Computed values

DFT-PBEsol predicts that tetragonal Pd2CuSn in I4/mmm (under biaxial strain of -3% in the (010) plane) has a volume per atom of 14.9 A^3/atom.
DFT-HSE06 predicts that orthorhombic ordered Sn0.5Ge2.5C in Cmm2 has an average DOS within approximately ±0.2 eV of the Fermi level of 0.054 states/eV per atom.
DFT-r2SCAN predicts that MgZn2SSe2 in I-4m2 (+1% biaxial strain in the (100) plane) has a volume per atom of 23.0 A^3/atom.
DFT-r2SCAN gives tetragonal CaAuNiGe2 in I-4m2 an average DOS within approximately ±0.2 eV of the Fermi level of 0.524 states/eV per atom.
DFT-HSE06 gives tetragonal Y3Au2Ga in P4/mmm an average DOS within approximately ±0.2 eV of the Fermi level of 0.416 states/eV per atom.
DFT-HSE06 predicts that tetragonal Cs2GeCl5Br in I4mm ([110] axis strained uniaxially by -0.8%) (remark: without LO-TO splitting) has a highest-frequency Γ mode without LO–TO splitting of 306 cm⁻¹.
r²SCAN+D3(BJ) predicts that orthorhombic sulphur in Cmcm (under an applied pressure of 6 GPa) has a volume per atom of 19.6 A^3/atom. As measured, S (Fddd) at ambient pressure has a volume of 25.76 Å³/atom (298 K, diffraction).
DFT-r2SCAN predicts that monoclinic Sr2GeSe4 in P2_1/m has a lowest zone-center optical phonon frequency (negative if imaginary) of -44.13 cm⁻¹, an average high-frequency dielectric constant of 5.374 and a long-wavelength refractive index n∞ averaged over polarisation directions of 2.318.